Calculated properties

We ran PBE+D3 on a 2D slab of BiSbSeTe$_{2}$ (space group R3m, rhombohedral) (1 layer) (remark: doubtful) and found that its ionization potential (IP) is 5.19 eV. When the (0001) surface of In2S3 (space group R-3c) (6.0 Å film) is calculated with PBEsol+D3(BJ), the ionization potential (IP) is 5.96 eV. When the (010) surface of Al4P2AsSb (space group Cm) (8.1 Å film) is calculated with PBE+D3(BJ), the ionization potential (IP) is 5.17 eV. We ran PBEsol on a (11-20)-oriented ordered Na$_{0.5}$Li$_{2.5}$P surface (space group P3m1, trigonal) (4.3 Å film) and found that its ionization potential (IP) is 2.84 eV. When a (1 0 0)-oriented ordered Ga$_{0.2}$Al$_{0.8}$P surface (space group I-4m2, tetragonal) (7.8 Å film) is calculated with r2SCAN, the ionization potential (IP) is 5.96 eV. When the (010) surface of InGa2P2As (space group Cm) (6.0 Å film) is calculated with vdW-DF, the ionization potential (IP) is 5.28 eV. We ran HSE06 on a (1 1 0)-oriented cubic ScN surface (16.0 Å film) and found that its ionization potential (IP) is 3.80 eV. We ran HSEsol on a (1 1 0)-oriented zinc blende ZnTe surface (10.9 Å film) and found that its ionization potential (IP) is 5.80 eV. As measured, it has an ionisation energy of 5.75 eV ((110) face). When a (11-20)-oriented ordered InP$_{0.5}$Sb$_{0.5}$ surface (space group R3m, rhombohedral) (4.4 Å film) is calculated with PBE, the ionization potential (IP) is 4.93 eV. We ran LDA on a (11-20)-oriented wurtzite AgBr surface (13.1 Å film) and found that its ionization potential (IP) is 6.33 eV. When AgBr (Fm-3m) is measured, the ionisation energy is 6 eV (p-type). When a 2D slab of SnPtSSe$_{3}$ (space group C2/m, monoclinic) (1 layer) is calculated with HSE06@PBE (remark: doubtful), the ionization potential (IP) is 5.85 eV. When a (001) film of InI (about 12 Å thick, with Au for the outermost In) is calculated with HSEsol, the ionization potential (IP) is 6.00 eV.